Calculated properties

| Compound | Space group | Theory | Result | experiment |
|---|---|---|---|---|
| 2H-BaMnO3 | P63/mmc, No. 194 | PBE+U | volume 14.2 Å³/atom | volume 13.54 Å³/atom (diffraction) |
| RbPt2Se3 | R-3m, No. 166 | r2SCAN+rVV10 | density 7.52 g/cm³; energy above competing phases -42 meV/atom; cohesive energy 4.26 eV/atom | - |
| 2H-NbSe2 | - | optB86b-vdW | density 6.28 g/cm³; states at Fermi level 1.014 per eV per atom | density 6.3 g/cm³ (hexagonal, 298 K) |
| Ba2Mn2Bi2O | P63/mmc, No. 194 | r²SCAN | volume 28.9 Å³/atom | volume 28.68 Å³/atom (diffraction) |